Q: What does r2SCAN give for tetragonal lithium copper aluminum selenide LiCuAl₂Se₄ (I4̄)?
A: The electron effective mass is 0.20 m_e.

Q: What does LDA give for a 2D form of Po₃Bi₂ (double layer, interlayer rotation 180°, Po–Po eclipsed across the interface)?
A: The binding energy of the two layers is 0.202 J/m².

Task: estimate the PET-OMat-S (machine-learned potential) result for tetragonal yttrium scandium nitride YScN₂ (P4/mmm) ((1+1) SL).
Answer: bulk modulus 170 GPa

Task: estimate the rMS-RPBEl result for ZrMnZn3Cu (R3m).
Answer: magnetic moment 0.33 μB/atom

Q: What does AM05 give for hexagonal manganese cobalt silicide MnCoSi (P6₃/mmc)?
A: The density of states within about 0.4 eV of the Fermi level is 0.821 states/eV per atom, the spin polarisation near the Fermi level is -18.19 % and the largest spin moment on one atom is 2.111 μB.
Experiment gives MnCoSi (Pnma) an ordered moment of 2.6 μB (for Mn, 4.2 K, neutron diffraction).

Task: estimate the BLYP result for monoclinic lanthanum yttrium tantalum oxide LaYTa₂O₈ (P2) ((1+1) SL).
Answer: electron effective mass 1.70 m_e

Task: estimate the LDA result for B2 GaCo (Pm3̄m).
Answer: volume 11.1 Å³/atom
Experiment gives GaCo (Pm-3m) a volume of 11.92 Å³/atom (diffraction).

Task: estimate the r2SCAN result for orthorhombic ordered Zn₀.₅Cd₀.₅As₂ (F222) ((1+1) SL).
Answer: elastic Debye temperature 253.7 K

Q: What does r2SCAN+D3(BJ)-ATM give for tetragonal Ag₈InSbBi₂ (P4̄m2) ((2+2) SL)?
A: The formation energy is 0.09 eV/atom.

Task: estimate the PBEsol result for orthorhombic rubidium platinum selenide Rb₂Pt₃Se₄ (Fmmm).
Answer: hole mass (harmonic mean over directions) 0.648 m_e and highest zone-centre vibration of the computed cell 237.7 cm⁻¹

Task: estimate the PET-OMat-S (machine-learned potential) result for tetragonal barium magnesium bismuth hydride BaMgBiH (P4/nmm).
Answer: shear modulus (Hill average) 17.38 GPa, Young's modulus (Hill average) 42.60 GPa, elastic constant C11 64.01 GPa, elastic constant C12 17.21 GPa, elastic constant C13 20.35 GPa and elastic constant C33 22.38 GPa

Q: What does PBEsol give for orthorhombic vanadium molybdenum boride VMoB₃ (Amm2) ((1+1) SL)?
A: The formation energy is -0.67 eV/atom.